formula, space group, case, functional, remark, volume per atom [Å3/atom], measured
Al2Ru, "Pnma, #62", -, optB88-vdW, -, 14.3, -
CoPbLiH6, "P3m1, #156", -, MACE-MPA-0 (machine-learned potential), -, 9.9, -
Mo2SnHfO10, "P-1, #2", -, HSE, -, 16.9, -
Mn2LaSi2N, "Cmmm, #65", under uniaxial strain of +1% in the [100] direction, MACE-MPA-0 (machine-learned potential), -, 14.4, -
Ga6PAs2Sb3, "P1, #1", -, r²SCAN, -, 25.3, -
moganite (silica), -, "biaxial ε∥ = -0.8%, (010) plane", GGA-PBEsol, -, 12.8, "unstrained SiO2 (C2/c): volume 12.67 Å³/atom (298 K, diffraction)"
indium nitride, "P4_2/mnm, #136", "biaxial ε∥ = -1%, (001) plane", TM, -, 16.2, unstrained InN (P63mc): volume 15.39 Å³/atom (diffraction)
Rh3GaC, Pm-3m, -, MACE-MPA-0 (machine-learned potential), -, 13.0, -
PbFe5, "Cmmm, #65", -, GGA-PBEsol, -, 13.0, -
Cd3PbSeTe3, "Pmm2, #25", "biaxial ε∥ = +1%, (001) plane", PET-OMat-S (machine-learned potential), -, 37.7, -
Ti4SnSiN2, P-6m2, -, HSE, -, 13.1, -
CrCo2, Cmcm, +2% biaxial strain in the (001) plane, r²SCAN, -, 10.6, -
Co6TiGe6, "P6/mmm, #191", under uniaxial strain of -2.25% in the [0001] direction, r²SCAN, -, 12.5, -
NiCo3Ta2Si6, "R3m, #160", -, GGA-PBEsol, -, 13.7, -
Ir2UGe2, "I4/mmm, #139", -, r²SCAN, not the ground state, 17.8, -
Pt5Yb, "P6/mmm, #191", under uniaxial strain of +1.6% in the [0001] direction, MACE-MPA-0 (machine-learned potential), -, 18.5, -